DFT results

Within EAM (force field), rhombohedral Ag (silver) (space group R$\bar{3}$m) is found to have an average volume per atom of 17.1 Å^3/atom. As measured, Ag (Fm-3m) has a volume of 17.05 Å³/atom (293 K, diffraction).
trigonal GaAl$_{2}$As$_{3}$ (space group P$\bar{3}$m1) was studied in r2SCAN, where its average volume per atom equals 18.5 Å^3/atom.
hexagonal LiFeO$_{2}$ (lithium iron(III) oxide) (space group P6$_{3}$mc) (+0.75% biaxial strain parallel to (0001)) was studied in MACE-MPA-0 (machine-learned potential) (remark: not the ground state), where its average volume per atom equals 10.0 Å^3/atom.
Within PBE, berlinite aluminum phosphate (space group P3$_{2}$21) (at p = 10 GPa) is found to have an average volume per atom of 11.1 Å^3/atom. Measurements on AlPO4 (P3121) at ambient pressure find a volume of 12.86 Å³/atom (diffraction).
Within PBE+D3(BJ), CuAu-ordered GaP$_{0.5}$As$_{0.5}$ (space group P$\bar{4}$m2) (+0.5% uniaxial strain parallel to [001]) is found to have an average volume per atom of 21.6 Å^3/atom.
hexagonal LiGaSe$_{2}$ (lithium gallium selenide) (space group P$\bar{6}$m2) was studied in PBE+D3(BJ), where its average volume per atom equals 24.0 Å^3/atom. When LiGaSe2 (Pna21) is measured, the volume is 22.98 Å³/atom (diffraction).
Within PBEsol, tetragonal TiCo$_{2}$Al (space group P4/mmm) is found to have an average volume per atom of 12.0 Å^3/atom.
Within PBEsol, orthorhombic Fe$_{3}$Co$_{5}$ (space group Pmm2) (-1.6% biaxial strain parallel to (010)) (remark: doubtful) is found to have an average volume per atom of 9.9 Å^3/atom.
Within PBE+D3(BJ), PbSi4C7 (space group P-6) (+0.75% uniaxial strain along [1-100]) is found to have an average volume per atom of 13.5 Å^3/atom.
Cs2InAgCl6 double perovskite (space group Fm-3m) was studied in PET-OMat-S (machine-learned potential), where its average volume per atom equals 30.3 Å^3/atom. In experiments on it, the volume is 28.68 Å³/atom (213 K, diffraction).
Within LDA, fcc rhodium is found to have an average volume per atom of 13.3 Å^3/atom. Measurements on it find a volume of 13.75 Å³/atom (diffraction).
Within PBEsol, trigonal ScIn$_{2}$Ga$_{3}$N$_{6}$ (space group P31m) is found to have an average volume per atom of 13.2 Å^3/atom.
Within PBEsol, PbSiGe2 (space group R3m) is found to have an average volume per atom of 26.0 Å^3/atom.
rhombohedral MgSiN$_{2}$ (magnesium silicon nitride) (space group R3m) was studied in PET-OMat-S (machine-learned potential), where its average volume per atom equals 11.1 Å^3/atom.
orthorhombic V$_{2}$TaMoO$_{8}$ (space group Cmmm) was studied in SevenNet-l3i5 (machine-learned potential), where its average volume per atom equals 11.4 Å^3/atom.
Within PBEsol, SrReO3 (space group P63mc) is found to have an average volume per atom of 14.3 Å^3/atom.
hexagonal AuAg$_{3}$ (space group P$\bar{6}$m2) was studied in EAM (force field), where its average volume per atom equals 17.0 Å^3/atom.
Within PET-OMat-S (machine-learned potential), rhombohedral PbGe$_{2}$Si$_{7}$ (space group R3m) is found to have an average volume per atom of 22.8 Å^3/atom.
cubic Li$_{2}$MgPb (space group Fm$\bar{3}$m) was studied in revPBE, where its average volume per atom equals 20.8 Å^3/atom. In experiments on it, the volume is 19.49 Å³/atom (diffraction).
cubic Ag$_{2}$AuSn (space group F$\bar{4}$3m) was studied in PBEsol, where its average volume per atom equals 18.4 Å^3/atom.
Ge9Si (space group R3m) (+1.5% biaxial strain in the (10-10) plane) was studied in GFN1-xTB (tight binding), where its average volume per atom equals 24.6 Å^3/atom.
Ni5Zn4Ga (space group P4/m) was studied in PBE, where its average volume per atom equals 12.2 Å^3/atom.
Within PBEsol, rhombohedral Ga$_{5}$Al$_{2}$SbAs$_{6}$ (space group R3m) (at p = 8 GPa) is found to have an average volume per atom of 21.4 Å^3/atom.
Within LAK, tetragonal SnPb$_{2}$CGe$_{2}$ (space group I$\bar{4}$m2) is found to have an average volume per atom of 28.3 Å^3/atom.